Calculated properties

α-TeO₂ (No. 92), on the r2SCAN structure; an optimally tuned hybrid with spin-orbit coupling; theoretical energy gap 4.49 eV [measured: optical gap 3.75 eV (α)]
long-period superstructure ε-Cu₃Sn; DFT (r2SCAN); average volume per atom 14.0 Å³ per atom [measured: volume 14.29 Å³/atom (293 K, diffraction)]
altaite (PbTe); MS2; E_form -0.36 eV atom⁻¹ [measured: formation enthalpy -70.7 kJ/mol, or -0.366 eV/atom (298 K)]
C16 Zr₂Ni; HSE06+D3 (remark: from a calculation that gave no moduli); elastic stiffness coefficient c11 181 GPa; elastic stiffness coefficient c12 160 GPa; elastic stiffness coefficient c13 89.9 GPa; elastic stiffness coefficient c33 190 GPa; elastic stiffness coefficient c44 26.8 GPa; elastic stiffness coefficient c66 -5.5 GPa [measured: C11 154.77 GPa (single crystal, 293 K), C12 128.2 GPa (single crystal, 293 K), C13 85.7 GPa (single crystal, 293 K), C33 144.8 GPa (single crystal, 293 K), C44 23.99 GPa (single crystal, 293 K), C66 9.66 GPa (single crystal, 293 K)]
η-AuSn₄ (No. 68); vdW-DF3-opt2; unit cell dimension a 6.606 angstrom; lattice constant b 11.833 angstrom; c 6.581 angstrom [measured: a = 6.516 Å (298 K, Bond X-ray diffractometry, on the paper's own axes)]
B2 TiCo (Pm-3m); r2SCAN0; B_0 152 GPa [measured: bulk modulus 154 GPa]
defect stannite HgIn₂Te₄; rVV10; orientation-averaged shear modulus G 12.9 GPa; isotropic Young's modulus 33.7 GPa; Poisson's ratio of a randomly oriented polycrystal 0.301; elastic stiffness coefficient c11 39.5 GPa; elastic stiffness coefficient c12 26.7 GPa; elastic stiffness coefficient c13 21.4 GPa [measured: C11 43.1 GPa (defect stannite, single crystal, 77 K or room temperature, ultrasonic pulse superposition), C12 25.4 GPa (defect stannite, single crystal, 77 K, ultrasonic), C13 21.8 GPa (defect stannite, single crystal, 77 K, ultrasonic)]
Bi2Ge3O9 (P63/m); HSE06, corrected for spin-orbit coupling; E_form -1.47 eV atom⁻¹
scheelite-type BaMoO4 (I41/a); r2SCAN+rVV10 (remark: without LO-TO splitting); highest-frequency Γ mode without LO–TO splitting 910 cm⁻¹ [measured: highest zone-centre phonon 892 cm⁻¹ (spontaneous Raman)]
trigonal Mg₃Bi₂; DFT (r2SCAN); average volume per atom 27.8 Å³ per atom
Tb₄GaSbS₉ (No. 41); DFT (PBEsol); E_form -1.61 eV atom⁻¹
MnNb2O6 (Pbcn), on the r2SCAN structure; hybrid DFT (HSE06) (remark: on the structure from r²SCAN); ε_∞ 4.95